LDA predicts that Si<sub>3</sub>C in R3m (-3% uniaxial strain along [1-100]) has a density of states within about 0.2 eV of the Fermi energy of 0.221 states/eV per atom, a mean carrier speed at the Fermi energy of 8.554 10⁵ m/s, an E<sub>strain</sub> of 4.592 meV atom⁻¹ and a σ<sub>uniaxial</sub> (tensile > 0) of -4.286 GPa.
In experiments on Ni0.75Pd0.25 (alloy, Fm-3m) at ambient pressure, the saturation moment per atom is 0.59 μB. r2SCAN predicts that PdNi<sub>3</sub> in Fm-3m (at 2.5 GPa) has a magnetic moment per atom of 0.6 Bohr magnetons per atom.
In the lab, HfO2 (P21/c) shows a = 5.117, b = 5.175, c = 5.291 Å (on the paper's own axes) and a density of 10.108 g/cm³ (monoclinic, baddeleyite type, 298 K, X-ray density). PBEsol gives monoclinic hafnia a unit-cell parameter a of 5.077 Å, a length of lattice vector b of 5.157 Å, a cell parameter along the c axis of 5.246 Å, a D<sub>calc</sub> of 10.33 g/cm^3, an average nearest-neighbor distance ⟨d<sub>NN</sub>⟩ of 2.065 Å and a cell angle beta (conventional cell) of 99.65 deg.
LAK predicts that PdPtSn8 in C222 (+1.5% uniaxial strain along [100]) has a volume per atom of 26 Å^3/atom.